Calculated properties

r2SCAN+rVV10 run on caesium silver antimony chloride double perovskite (remark: without LO-TO splitting) finished: highest zone-center phonon = 279 cm-1 [measured: highest zone-centre phonon 288 cm⁻¹ (powder, Raman)]
r2SCAN+rVV10 run on MgZnSn2As4 (I-4) (remark: without LO-TO splitting) finished: highest zone-center phonon = 311 cm-1
r2SCAN+U run on CoCrTeO6 (P-31c, trigonal) (remark: has imaginary modes; without LO-TO splitting) finished: highest zone-center phonon = 676 cm-1
r2SCAN+rVV10 run on KSmGeSe4 (P21, monoclinic) (remark: without LO-TO splitting) finished: highest zone-center phonon = 305 cm-1
r2SCAN run on BaSrZn2O2Te2 (P3m1) (remark: without LO-TO splitting) finished: highest zone-center phonon = 579 cm-1
r2SCAN+rVV10 run on azane (NH3) (P213, cubic) (remark: without LO-TO splitting) finished: highest zone-center phonon = 3504 cm-1
r2SCAN run on Sr2CuZnO2Se2 (P3m1, trigonal) (remark: without LO-TO splitting) finished: highest zone-center phonon = 573 cm-1
r2SCAN run on hexagonal perovskite Ba3MgSb2O9 (remark: without LO-TO splitting) finished: highest zone-center phonon = 768 cm-1